First-principles data

Task: estimate the r2SCAN+U result for orthorhombic Mg14ZnCoO16 (Pmmm).
Answer: calculated band gap Eg 3.3 eV

Task: estimate the r2SCAN+rVV10 result for monoclinic AuNb2Te4 (C2/m).
Answer: calculated band gap Eg 0.0 eV

Q: What does hybrid DFT (HSE06) give for Cs3Ba2NpSe6 (C2/m)?
A: The calculated band gap Eg is 1.3 eV.

Q: What does hybrid DFT (HSE06) give for Rb2LaCu3F12 (R-3m)?
A: The calculated band gap Eg is 0.0 eV.

Task: estimate the DFT (r2SCAN) result for trigonal Hf6In2N (P-3m1).
Answer: calculated band gap Eg 0.0 eV

Q: What does DFT (r2SCAN) give for cubic MoCr3 (Fm-3m)?
A: The calculated band gap Eg is 0.0 eV.

Q: What does hybrid DFT (HSE06) give for monoclinic Li3PaS4 (P2/c)?
A: The calculated band gap Eg is 2.8 eV.

Q: What does r2SCAN+U give for NiGaCrO4 (P4122)?
A: The calculated band gap Eg is 3.3 eV.

Task: estimate the DFT (r2SCAN) result for Cs2La2CeO6 (C2/m).
Answer: calculated band gap Eg 2.7 eV

Q: What does hybrid DFT (HSE06) give for monoclinic C2HAg2ClN2S2 (P21/c)?
A: The calculated band gap Eg is 3.2 eV.

Task: estimate the hybrid DFT (HSE06) result for monoclinic Hg2MoF5 (C2/m).
Answer: calculated band gap Eg 0.0 eV

Task: estimate the hybrid DFT (HSE06) result for monoclinic C12H13ClN2O4 (P21).
Answer: calculated band gap Eg 3.9 eV

Q: What does hybrid DFT (HSE06) give for monoclinic Al2Si2O5(OH)4 (Cc)?
A: The calculated band gap Eg is 7.1 eV.

Task: estimate the DFT (r2SCAN) result for hexagonal Mn4AuGeN2 (P-6m2).
Answer: calculated band gap Eg 0.0 eV

Q: What does hybrid DFT (HSE06) give for orthorhombic Ag4AuF5 (Immm)?
A: The calculated band gap Eg is 0.8 eV.

Task: estimate the hybrid DFT (HSE06) result for orthorhombic Rb2PdSe2 (Immm).
Answer: calculated band gap Eg 1.8 eV

Task: estimate the hybrid DFT (HSE06) result for trigonal NiPdV2O8 (P-3m1).
Answer: calculated band gap Eg 2.7 eV

Q: What does hybrid DFT (HSE06) give for RbBe2MnCl8 (P-1)?
A: The calculated band gap Eg is 1.1 eV.

Q: What does hybrid DFT (HSE06) give for orthorhombic GdSe2S (Cmcm)?
A: The calculated band gap Eg is 0.0 eV.

Q: What does hybrid DFT (HSE06) give for half-Heusler CoMnTe?
A: The calculated band gap Eg is 0.0 eV.

Task: estimate the hybrid DFT (HSE06) result for trigonal Pb3MgTa2O9 (P-3m1).
Answer: calculated band gap Eg 3.7 eV

Q: What does DFT (r2SCAN) give for hexagonal BiSF (P63/mmc)?
A: The calculated band gap Eg is 1.6 eV.

Experimentally, AgCrSe2 (ordered layered phase, R3m) has a band gap of 0.5 eV (single crystal, optical conductivity from reflectivity).
Q: What does hybrid DFT (HSE06) give for rhombohedral AgCrSe2 (R-3m)?
A: The calculated band gap Eg is 0.8 eV.

Task: estimate the DFT (r2SCAN) result for monoclinic Sc2HfCo2 (C2/c).
Answer: calculated band gap Eg 0.0 eV

Task: estimate the DFT (r2SCAN) result for Zr3Ni4As4 (I-42m).
Answer: calculated band gap Eg 0.7 eV

Q: What does r2SCAN+rVV10 give for orthorhombic C5H4INO (Pna21)?
A: The calculated band gap Eg is 3.5 eV.

Task: estimate the r2SCAN+rVV10 result for tetragonal Sr2YbAsCl3 (P4/mmm).
Answer: calculated band gap Eg 0.3 eV

Task: estimate the hybrid DFT (HSE06) result for BaCdNiF6 (P-31c).
Answer: calculated band gap Eg 5.5 eV

Task: estimate the DFT (r2SCAN) result for tetragonal BaInGa (P4/nmm).
Answer: calculated band gap Eg 0.0 eV

Q: What does hybrid DFT (HSE06) give for tetragonal NaMnAs (P4/nmm)?
A: The calculated band gap Eg is 1.6 eV.

Q: What does hybrid DFT (HSE06) give for monoclinic MnInCl3 (C2/m)?
A: The calculated band gap Eg is 3.4 eV.

Task: estimate the hybrid DFT (HSE06) result for rhombohedral KDyS2 (R-3m) (remark: 4f levels left out).
Answer: calculated band gap Eg 3.2 eV